Calculated properties

With optB88-vdW, we obtain for Cu2ZnSiSTe3 (space group Cm, No. 8) a volume of 25.0 Å³ per atom.
Calculations on ordered Cd0.8Zn0.2Se0.2Te0.8 (space group I-4m2, No. 119) (-2.25% equibiaxial strain in (001)) with HSE06 yield a lattice constant a of 4.416 Å, a lattice constant c of 32.95 Å, a density of 5.708 g/cm³, a mean distance to the nearest neighbour of 2.728 Å, a shortest distance from Cd to its first shell of neighbours of 2.677 Å and a longest distance from Cd to its first shell of neighbours of 2.816 Å.
With r2SCAN, we obtain for aluminum orthoniobate (space group F-43m, No. 216) a lowest optical phonon at the zone centre (negative if imaginary) of 43.45 cm⁻¹.
With mBEEF, we obtain for Ta5Fe intermetallic (space group P4/mmm, No. 123) a density of states within about 0.2 eV of the Fermi level of 0.893 states/eV per atom, a spin polarisation near the Fermi level of 5.44 % and a largest spin moment on one atom of 1.633 μB.
Calculations on wurtzite boron antimonide with r2SCAN (remark: doubtful) yield a mean electronic relative permittivity of 10.54 and a long-wavelength refractive index (mean over directions) of 3.247.
Calculations on Zn3Se2Te (space group P3m1) with PET-OMAD-S (machine-learned potential) yield a lowest optical phonon at the zone centre (negative if imaginary) of 27.43 cm⁻¹.
Calculations on Na3ZnF6 (sodium zinc fluoride) (space group R3, No. 146) with HSE06 yield a volume of 13.2 Å³ per atom.
Calculations on RbO4Cl (space group I-42m) with MS2 yield a volume of 19.6 Å³ per atom. Measurements on RbO4Cl (Pnma) find a volume of 16.82 Å³/atom (diffraction).